We ran MEAM (force field) on a L10 CuNi(101) slab (film thickness 12.0 Å) and found that its surface energy is 1.33 J/m².
When rutile zinc fluoride is calculated with r²SCAN, the volume is 11.5 Å³ per atom. As measured, ZnF2 (P42/mnm) has a volume of 11.56 Å³/atom (diffraction).
When a freestanding sheet of rhombohedral BiSbSnTe₄ (space group #160) (1L nanosheet) is calculated with LDA, the ionization energy is 5.12 eV.
We ran optB88-vdW on W substituting for Nb in TaNbAl6 (space group Cmmm) (under -0.75% of biaxial strain in the (010) plane ({001} on the underlying tetragonal axes), 1 in 4) and found that its density of states within about 0.4 eV of the Fermi level is 0.173 states/eV per atom.
When GeSi2O6 (space group C2) is calculated with PBEsol, the volume is 13.0 Å³ per atom.
We ran PBE on the (110) surface plane of tetrataenite (FeNi) (film thickness 10.5 Å) and found that its density of states within about 0.2 eV of the Fermi level is 0.847 states/eV per atom, its spin polarisation near the Fermi level is -60.45 % and its largest spin moment on one atom is 2.934 μB.
We ran LDA on a neutral Li interstitial in MgTe (space group F-43m) (32-atom cell, Mg-rich) and found that its formation energy is 0.54 eV.
When a neutral vacant boron site (VB) (site 5 of 5) in monoclinic AlB₅N₃P₃ (space group #8) (calculated in a cell of 36 atoms) is calculated with PBEsol+D3, the theoretical gap between filled and empty levels is 0.000 eV.
When Na4RuIrO6 (space group C2) is calculated with MACE-MPA-0 (machine-learned potential), the bulk modulus is 88 GPa.
When the (001) surface plane of galena (lead sulfide) (space group #225) (film thickness 9.0 Å) is calculated with HSEsol, the electron affinity is 3.44 eV. When PbS (Fm-3m) is measured, the electron affinity is 4.6 eV (300 K).
When Cu2GaAlO4 (space group Pnnm) is calculated with PBE, the electron effective mass is 0.56 electron masses.
When a hcp copper(11-20) slab (space group #194) (film thickness 5.1 Å) is calculated with SevenNet-l3i5 (machine-learned potential), the surface energy is 1.55 J/m². In experiments on Cu (Fm-3m), the mean surface energy is 1.725 J/m² (crystal-vapor).
When a hexagonal manganese antimonide(10-10) slab (space group #194) (film thickness 3.4 Å) is calculated with PBEsol, the magnetic moment is 1.73 μB per atom.
When the (110) surface of B2 CoAl (space group Pm-3m) (12.0 Å film) is calculated with PBE, the density of states within about 0.2 eV of the Fermi level is 0.509 states/eV per atom.
We ran PBEsol on the (11-20) surface of InGaPSb (space group P3m1) (4.2 Å film) and found that its ionization energy is 5.27 eV.
When Sn7Ge (space group P-43m) is calculated with LDA, the theoretical band gap is 0.00 eV.
When neutral antisite tellurium on the lead sublattice (TePb) in rhombohedral PbSnTe₂ (lead tin telluride) (space group #166) (calculated in a cell of 28 atoms) is calculated with HSE06, the largest spin moment on one atom is 0.000 μB.
We ran PBEsol on the (010) surface plane of orthorhombic InGaAlAs₃ (indium gallium aluminum arsenide) (space group #44) (film thickness 6.2 Å) and found that its ionization energy is 5.01 eV.
We ran HSE06@PBE on the (100) surface plane of orthorhombic In₂AlN₃ (indium aluminum nitride) (space group #36) (film thickness 5.1 Å) and found that its theoretical smallest direct gap is 1.347 eV.
When Al substituting for Si (site 4 of 5) in Sn3Si5 (space group P1) (1 in 20) is calculated with PBEsol, the substitution energy is -0.45 eV.
When an orthorhombic nickel monoboride(001) slab (space group #63) (film thickness 7.5 Å) is calculated with LDA (remark: doubtful: it includes the strain energy of another functional's geometry), the surface energy is 3.04 J/m².
When orthorhombic Mo-Fe compound Mo₂Fe (space group #69) is calculated with vdW-DF2, the density of states within about 0.2 eV of the Fermi level is 0.709 states/eV per atom, the mean Fermi velocity is 5.334 10⁵ m/s, the spin polarisation near the Fermi level is 8.71 % and the largest spin moment on one atom is 2.233 μB.
When a cubic iron(110) slab (space group #225) (film thickness 6.0 Å) is calculated with PBEsol (remark: doubtful), the density of states within about 0.2 eV of the Fermi level is 1.972 states/eV per atom.
When a freestanding sheet of rhombohedral arsenic triselenide (space group #166) (3-layer slab) is calculated with PBEsol, the ionization energy is 5.13 eV.
When a neutral vacant magnesium site (VMg) in rhombohedral MgInAlO₄ (magnesium indium aluminum oxide) (space group #160) (calculated in a cell of 28 atoms) is calculated with PBEsol, the mean outward shift of the defect site's first shell of neighbours is 0.124 Å and the largest shift of a host atom is 0.135 Å.
We ran HSEsol on La substituting for Zr in Hf2ZrTiO8 (space group P-42m) (1 in 4) and found that its theoretical widest gap near the Fermi level is 4.774 eV, its theoretical gap between filled and empty levels is 0.000 eV, its net spin moment of the cell is 1 μB and its largest spin moment on one atom is 0.068 μB.
When cubic Ag-Cd compound AgCd (space group #221) is calculated with WC, the density of states within about 0.2 eV of the Fermi level is 0.250 states/eV per atom and the mean Fermi velocity is 15.59 10⁵ m/s.
We ran LDA on rhombohedral bismuth telluride (space group #166) and found that its volume is 33.2 Å³ per atom. Experimentally, Bi2Te3 (R-3m) has a volume of 33.87 Å³/atom (diffraction).
We ran PBE on a delafossite silver chromite(10-10) slab (film thickness 4.4 Å) (remark: not the ground state) and found that its mean distance to the nearest neighbour is 1.937 Å, its distance between the film's outermost nuclei is 4.072 Å and its shortest distance between two atoms is 1.730 Å.
When tetragonal BeZn₄Se₅ (beryllium zinc selenide) (space group #119) is calculated with PET-OMat-S (machine-learned potential), the bulk modulus is 59 GPa.
We ran PBEsol on orthorhombic ordered Al₁.₅Ga₀.₅PN (space group #36) (remark: doubtful: it includes the strain energy of another functional's geometry) and found that its formation energy is -0.79 eV per atom.
When a monoclinic AlB₃Ga₂N₆(010) slab (space group #8) (film thickness 4.3 Å) is calculated with PET-MAD-S 1.6 (machine-learned potential), the surface energy is 1.40 J/m².